Calculated properties

When GeVSe4 (space group P2/m) is calculated with r²SCAN+rVV10, the volume is 22.2 Å³ per atom.
When a disordered solid solution of Pb0.743Ge0.257Te (space group Fm-3m) is calculated with r²SCAN+rVV10 (remark: The cell didn't keep the structure that is given, since the atoms of one kind of site moved 0.10 Å together, so its values are those of a distorted form), the volume is 32.7 Å³ per atom.
We ran r2SCAN meta-GGA on a disordered solid solution of NbV0.5P0.5O5 (space group Pnma) and found that its volume is 15.2 Å³ per atom.
When a disordered solid solution of Y0.75La0.25B4 (space group P4/mbm) is calculated with r2SCAN meta-GGA, the volume is 10.4 Å³ per atom.
When V3TeBr4Cl3 (space group P1) is calculated with r²SCAN+U+rVV10, the volume is 25.9 Å³ per atom.
When a disordered solid solution of GaP0.491As0.509 (space group F-43m) is calculated with r2SCAN meta-GGA, the volume is 21.5 Å³ per atom.
When a random alloy of LaV0.75Pd0.25O3 (space group P21/c) is calculated with r²SCAN+U, the volume is 12.5 Å³ per atom.
We ran r2SCAN meta-GGA on alpha-gallium arsenate and found that its volume is 13.8 Å³ per atom. Experiment gives it a volume of 13.63 Å³/atom (293 K, diffraction).